Calculated properties

PBEsol predicts that HfNbCrN3 (C2/c) has a volume per atom of 10.2 A^3/atom.
PBEsol predicts that tetragonal YCrRh₆ (P4/mmm, no. 123) has a volume per atom of 14.4 A^3/atom.
PBEsol predicts that cubic MnIrCoPb (F4̄3m, no. 216) has a volume per atom of 15.0 A^3/atom.
rev-vdW-DF2 predicts that monoclinic InPS (C2/m, no. 12) has a volume per atom of 24.9 A^3/atom.
As measured, unstrained TaSe2 (P63/mmc) has a volume of 21.58 Å³/atom (diffraction). rVV10 gives 2H-TaSe₂ (P6₃/mmc, no. 194) (uniaxially strained by +2.4% along [11̄00]) a volume per atom of 23.4 A^3/atom.
r2SCAN predicts that tetragonal ZrIr₂Au (P4/mmm, no. 123) has a volume per atom of 16.2 A^3/atom.
PBEsol predicts that cubic Ti₆PtIn (Pm3̄, no. 200) (pressurized to 1.5 GPa) has a volume per atom of 16.1 A^3/atom.
PET-OMat-S+D3(BJ) (machine-learned potential) gives orthorhombic Hg₄PbSe₄Te (Imm2, no. 44) a volume per atom of 32.6 A^3/atom.
MACE-MPA-0 (machine-learned potential) gives InAl5As3P3 (P3m1) a volume per atom of 22.8 A^3/atom.
LDA gives LiAu2Al (Fm-3m) a volume per atom of 14.5 A^3/atom.
PBEsol predicts that Cs2TlAlCl6 (Fm-3m) has a volume per atom of 30.2 A^3/atom.
WC gives cubic SiC₂N₄ (Pn3̄m, no. 224) (+1% (001) biaxial strain) a volume per atom of 21.7 A^3/atom.
EAM (force field) gives tetragonal PdAu₄Ag₃ (I4/mmm, no. 139) (-1.2% (001) biaxial strain) a volume per atom of 16.4 A^3/atom.
TPSS gives trigonal SrScAg₂Ga₂ (P3̄m1, no. 164) a volume per atom of 22.1 A^3/atom.
PET-OMat-S (machine-learned potential) predicts that hexagonal Y₂NbCu₆ (P6/mmm, no. 191) has a volume per atom of 16.4 A^3/atom.
MACE-MPA-0 (machine-learned potential) predicts that Ir12Co2Ni (I4/m) (-0.8% biaxial strain in the (001) plane) has a volume per atom of 13.7 A^3/atom.
PET-OMat-S (machine-learned potential) gives cubic TiB₁₂ (Fm3̄m, no. 225) a volume per atom of 7.6 A^3/atom.
SevenNet-l3i5 (machine-learned potential) gives Ti2Rh (I4/mmm) a volume per atom of 15.5 A^3/atom.
PBEsol predicts that tetragonal TaMoO₅ (P4/nmm, no. 129) has a volume per atom of 13.9 A^3/atom.
N12 predicts that trigonal NbMn₈Fe₃ (P3m1, no. 156) has a volume per atom of 11.2 A^3/atom.
HSE06 gives Hf5In3 (Cmmm) a volume per atom of 21.9 A^3/atom.
PET-OMat-S (machine-learned potential) predicts that monoclinic InAlBSb₃ (Cc, no. 9) has a volume per atom of 27.6 A^3/atom.
rev-vdW-DF2 gives monoclinic LiYI₄ (P2₁/m, no. 11) a volume per atom of 37.2 A^3/atom.
BLYP predicts that cubic TlPdF₃ (Pm3̄m, no. 221) has a volume per atom of 17.1 A^3/atom.